Simulation summary

MgCdZn2Te4 (I-4, No. 82)
functional: DD-r2SCANH with spin-orbit coupling
computed band gap: 2.4 eV

MgGa2SiN4 (I-42m, No. 121)
functional: HSE
computed band gap: 4.2 eV

Na2SiO3 (Cmc21, No. 36)
functional: HSE
computed band gap: 5.8 eV

Sc4Sb3Te (Cmmm, No. 65)
functional: r²SCAN
computed band gap: 0.0 eV

AcSiSe3 (P21/c, No. 14)
functional: r²SCAN
computed band gap: 2.8 eV

C6O3N6 (P212121, No. 19)
functional: HSE
computed band gap: 5.2 eV

W2O3I4 (C2/m, No. 12)
functional: r2SCAN+rVV10
computed band gap: 0.0 eV

InAsSe (P-1)
functional: HSE
computed band gap: 0.3 eV

LiAlTe2 (I-42d, No. 122)
functional: DD-r2SCANH with spin-orbit coupling
computed band gap: 3.4 eV

In7GaSb8 (F-43m, No. 216)
functional: HSE
remark: without spin-orbit coupling
computed band gap: 0.3 eV

Ba2V2O7 (P-1)
functional: an optimally tuned hybrid with spin-orbit coupling
computed band gap: 6.0 eV
experiment: band gap = 3.09 eV (powder, UV-visible absorption edge)

LaLuO3 (Pnma)
functional: r2SCANh
computed band gap: 5.9 eV
experiment: optical gap = 5.6 eV (perovskite)

Sr5P8 (C2/m, No. 12)
functional: HSE
computed band gap: 1.8 eV

Ca3Si2P4 (P21/c, No. 14)
functional: HSE
computed band gap: 1.5 eV

Rb4SnS4 (P-43n)
functional: HSE
computed band gap: 3.6 eV

Ti7Sn3O20 (Cmmm, No. 65)
functional: HSE
computed band gap: 3.3 eV

NdTbS3 (Pnma)
functional: an optimally tuned hybrid
remark: 4f levels left out
computed band gap: 1.9 eV

ScAlN2 (Pna21, No. 33)
functional: HSE
computed band gap: 4.3 eV

Zr3S (Cmcm)
functional: GGA-PBEsol
computed band gap: 0.0 eV

MgS (F-43m)
functional: DD-RSH-CAM
computed band gap: 5.6 eV

TiSCl (Pmmn)
functional: r2SCAN+D4
computed band gap: 0.0 eV

RbSnTe2 (I4/mcm, No. 140)
functional: HSE
computed band gap: 0.0 eV

ZrSnSe4 (P-3m1, No. 164)
functional: HSE
computed band gap: 1.0 eV

SrRhF6 (P-1, No. 2)
functional: HSE
computed band gap: 2.3 eV